formula & space group & case & theory & remark & result & lab value \\
\hline
LaPtAl3 & I4mm, no. 107 & - & PET-OMAD-S (machine-learned potential) & - & average volume per atom 19.9 Å³ per atom & - \\
TaTi2SiC4 & P3m1, no. 156 & -2.4% uniaxial strain along [0001], other dimensions held & MACE-MPA-0 (machine-learned potential) & - & E_strain 6.226 meV atom⁻¹; σ_uniaxial (tensile > 0) -6.514 GPa & - \\
PdSn2 & Fm-3m, no. 225 & - & r²SCAN & - & average volume per atom 22.7 Å³ per atom & PdSn2 (I41/acd): volume = 21.37 Å³/atom (diffraction) \\
BaNiSe3 & P63/mmc & - & r²SCAN & - & average volume per atom 24.8 Å³ per atom & - \\
TaNbCo4B4 & Cmmm, no. 65 & - & r²SCAN-L & - & theoretical band gap 0.00 eV & - \\
Ta2W2CN3 & P3m1 & - & DFT-LDA & - & density of states N(E) averaged over approximately EF ± 0.2 eV 0.258 states/eV per atom & - \\
K2LiYI6 & R3, no. 146 & - & GW (G0W0 from r²SCAN) & - & theoretical band gap 5.65 eV & - \\
orthorhombic NiGe & - & - & mBEEF & - & density of states N(E) averaged over approximately EF ± 0.2 eV 0.305 states/eV per atom & - \\
HfZr3N & Pm-3m & - & DFT-LDA & - & bulk modulus B 156 GPa & - \\
RuGe2 & Pnnm, no. 58 & - & r²SCAN & - & volumetric mass density 8.144 g/cm^3; mean nearest-neighbour distance 2.475 angstrom; a 5.265 angstrom; length of lattice vector b 6.243 angstrom; c 3.056 angstrom; average distance from the Ru site to its 6 nearest neighbors 2.476 angstrom & - \\
Cd2MgS3 & P63mc, no. 186 & - & GGA-PBEsol & - & average volume per atom 24.0 Å³ per atom & - \\
monoclinic HfO2 & P21/c & +2.25% shear strain between [001] and [010] & r²SCAN & without LO-TO splitting & highest-frequency Γ mode without LO–TO splitting 772 1/cm & unstrained HfO2 (P21/c): highest zone-centre phonon = 773 cm⁻¹ (Raman scattering) \\
H2InI5 & P1, no. 1 & - & rVV10 & - & average volume per atom 34.8 Å³ per atom & - \\
CsKO2Cl & Cm & - & GGA-PBEsol & - & highest Gamma-point phonon wavenumber of the calculated cell 1185 1/cm & - \\
Cd4SnSe2Te3 & R3m & - & HSE & - & theoretical band gap 0.00 eV & - \\
TlTeH & P-1, no. 2 & +1.6% biaxial strain in the (100) plane, other dimensions held & B3LYP & doubtful & theoretical smallest direct gap 0.996 eV & - \\